First-principles data

Crystal, Space group, experimental value, Functional, Remark, Result
bismuth thiophosphate, "Ibca, No. 73", "a = 10.601, b = 11.112, c = 19.661 Å (diffraction, on the paper's own axes)", r2SCANh, -, lattice parameter a 11.199 angstrom; b-axis length 10.655 angstrom; lattice constant c 19.931 angstrom
CdCsSe3Y, "Cmcm, No. 63", "a = 4.239, b = 15.819, c = 11.064 Å (153 K, diffraction, on the paper's own axes)", vdW-DF-cx, -, lattice parameter a 4.224 angstrom; b-axis length 15.772 angstrom; lattice constant c 11.004 angstrom
AuCu3-type In3Yb, -, a = 4.616 Å (diffraction), DFT-PBEsol, -, lattice parameter a 4.557 angstrom
CsCl-type ruthenium aluminide, -, a = 2.992 Å (diffraction), SCAN, -, lattice parameter a 2.966 angstrom
1T-vanadium diselenide, "P-3m1, No. 164", "a = 3.356, c = 6.15 Å (C6)", BLYP, it relaxed far from the starting structure, lattice parameter a 3.509 angstrom; lattice constant c 12.254 angstrom
LiGdF4, I41/a, -, DFT-r2SCAN, -, lattice parameter a 5.208 angstrom; lattice constant c 10.959 angstrom
monoclinic neodymium phosphate, -, "b = 6.956 Å (powder X-ray diffraction, on the paper's own axes)", DFT-PBE, -, lattice parameter a 6.455 angstrom; b-axis length 7.053 angstrom; lattice constant c 8.209 angstrom; lattice angle β 125.76 °
L21 Co2FeSi, -, a = 5.64 Å (bulk), DFT-PBEsol, -, lattice parameter a 5.549 angstrom
Pd2Ga, Pnma, "a = 5.483, b = 4.056, c = 7.786 Å (295 K, diffraction, on the paper's own axes)", HSE06+D3, -, lattice parameter a 5.431 angstrom; b-axis length 4.010 angstrom; lattice constant c 7.670 angstrom
Cs2HgSe8Sn3, "P2_12_12_1, No. 19", "a = 7.92, b = 12.666, c = 18.538 Å (293 K, diffraction, on the paper's own axes)", BEEF-vdW, -, lattice parameter a 8.228 angstrom; b-axis length 13.614 angstrom; lattice constant c 19.124 angstrom
ZnAl2O4 spinel, Fd-3m, a = 8.085 Å (diffraction), DFT-r2SCAN, -, lattice parameter a 8.079 angstrom
L21 Co2SnTi, -, a = 6.07 Å (L2_1 full Heusler), HSEsol, -, lattice parameter a 6.018 angstrom
sinoite (disilicon dinitride oxide), -, "a = 8.872, b = 5.492, c = 4.849 Å (diffraction, on the paper's own axes)", vdW-DF3-opt2, -, lattice parameter a 8.923 angstrom; b-axis length 5.501 angstrom; lattice constant c 4.869 angstrom
Cr2GaC, P63/mmc, "a = 2.88, c = 12.61 Å (MAX phase)", SCAN, -, lattice parameter a 2.954 angstrom; lattice constant c 12.427 angstrom
cadmium indium sulfide, "Fd-3m, No. 227", a = 10.797 Å, SCAN, -, lattice parameter a 10.890 angstrom
HgIn2Te4, I-42m, "a = 6.186, c = 12.37 Å (defect stannite)", r2SCANh, -, lattice parameter a 6.252 angstrom; lattice constant c 12.809 angstrom
Lu5Ge3, P63/mcm, "a = 8.24, c = 6.17 Å (hexagonal)", optB86b-vdW, -, lattice parameter a 8.228 angstrom; lattice constant c 6.147 angstrom
ferroelectric lithium niobate, "R3c, No. 161", "a = 5.147, c = 13.856 Å (hexagonal axes)", DFT-PBE, -, lattice parameter a 5.190 angstrom; lattice constant c 14.015 angstrom
NaClO3, P213, "a = 6.58 Å (G0_1 (NaClO3 type), diffraction)", DFT-PBE, -, lattice parameter a 6.711 angstrom
CuMg2, "Fddd, No. 70", "a = 9.07 Å (oF48, on the paper's own axes)", DFT-PBEsol, -, lattice parameter a 5.225 angstrom; b-axis length 8.917 angstrom; lattice constant c 18.150 angstrom
Tl3AsS4, Pnma, "a = 8.894, b = 10.855, c = 9.079 Å (diffraction, on the paper's own axes)", r2SCAN+D3, D3 may have made this false, lattice parameter a 9.029 angstrom; b-axis length 11.066 angstrom; lattice constant c 9.270 angstrom
Cl2NbS2, "C2/m, No. 12", "a = 6.278, b = 11.091, c = 6.693 Å (crystal structure determination, on the paper's own axes)", revTPSS, it relaxed far from the starting structure, lattice parameter a 6.309 angstrom; b-axis length 11.103 angstrom; lattice constant c 8.683 angstrom; lattice angle β 108.92 °
jamesonite FePb4S14Sb6, -, -, optB86b-vdW, -, lattice parameter a 3.887 angstrom; b-axis length 19.174 angstrom; lattice constant c 15.633 angstrom; lattice angle β 90.51 °
BrCsI2Pb, "Pnma, No. 62", -, rVV10, -, lattice parameter a 9.150 angstrom; b-axis length 11.714 angstrom; lattice constant c 8.432 angstrom